DFT results

crystal & symmetry & experiment & theory & remark & ΔEf [eV/atom] \\
\hline
orthorhombic Ca₁₀Ge₁₆B₆O₅₁ & Pba2 & - & revPBE+D3 & - & -2.2 \\
C14 zirconium dialuminide & P6₃/mmc & formation enthalpy = -147 kJ/mol (give or take 0.024, at 298 K, from a review of thermodynamic studies) & optB86b-vdW & - & -0.5 \\
cadmium thiochromite thiospinel & - & - & DFT-PBE & - & -0.7 \\
orthoferrite samarium ferrite & Pnma & formation enthalpy = -1355 kJ/mol (298.15 K, solid-state electrochemical cells and DSC) & r2SCAN0 & - & -3.0 \\
α-sodium metathioantimonite & - & - & optB86b-vdW & - & -0.7 \\
tetragonal strontium acetylide & - & formation enthalpy = -18 kcal/mol (298 K) & vdW-DF2 & - & -0.3 \\
δ-NaAsSe₂ & - & - & AM05 & - & -0.5 \\
orthorhombic MnSO₄ (manganous sulfate) & Cmcm & formation enthalpy = -1.8401 eV/atom (298 K, evaluated from literature data) & PET-OMATPES (a learned potential that was trained on r2SCAN), at its own relaxed structure and not DFT's & - & -1.7 \\
monoclinic K₃Ta₂AsS₁₁ & Cc & - & HSE06+D3 & - & -1.0 \\
cubic double perovskite Ba₂YbTaO₆ & - & - & r2SCAN0 & - & -3.5 \\
perovskite potassium trifluoromagnesate & - & - & r2SCAN+D3 & - & -3.6 \\
ZnSe (zinc monoselenide) & - & formation enthalpy = -38 kcal/mol, or -0.824 eV/atom (298 K) & DFT-HSE06 & - & -0.9 \\
magnesite (magnesium carbonate) & R-3c & formation enthalpy = -1095.8 kJ/mol (298 K) & HSEsol & - & -2.2 \\
Al2W3O12 & Pbcn & - & BLYP & - & -2.7 \\
monoclinic La₂O₂(SO₄) (lanthanum oxysulphate) & C2/c & - & LAK & - & -3.0 \\
monoclinic CsSbSe₂ & P2₁/c & - & DFT-HSE06 & - & -0.8 \\
Ru2MnGe & Fm-3m & - & revPBE & - & -0.3 \\
Ni2In-type MnPtGa & - & - & vdW-DF2 & - & -0.3 \\
rhombohedral dibismuth tritelluride & R-3m & formation enthalpy = -77.38 kJ/mol (273 K, metal solution calorimetry) & BEEF-vdW, with its ensemble's spread & - & -0.2 \\
B2 TiOs & - & - & r2SCAN+rVV10, corrected for spin-orbit coupling & - & -0.8 \\
α-LiAlSi₂O₆ & - & formation enthalpy = -729.2 kcal/mol, or -3.162 eV/atom (α-spodumene, 298 K) & HSEsol & - & -3.0 \\
monoclinic RbAuI₃ & C2/m & - & BLYP & it relaxed far from the starting structure & -0.8 \\
tetragonal LaCuOS (lanthanum copper oxysulfide) & P4/nmm & - & revPBE+D3 & - & -2.1 \\
skutterudite rhodium triantimonide & - & formation enthalpy = -135.2 kJ/mol, or -0.3503 eV/atom (powder, high-temperature direct synthesis calorimetry) & DFT-r2SCAN & - & -0.4 \\